TlPb₂Cl₇ [C2/m]; PBEsol, on the structure from r2SCAN+rVV10; electronic permittivity in PBEsol: 4.74
α-PbO2-type GeO2 [Pbcn]; PBEsol, on the structure from r2SCAN; electronic permittivity in PBEsol: 4.51; vs measured: GeO2 (P42/mnm): electronic permittivity 4.4 (along c)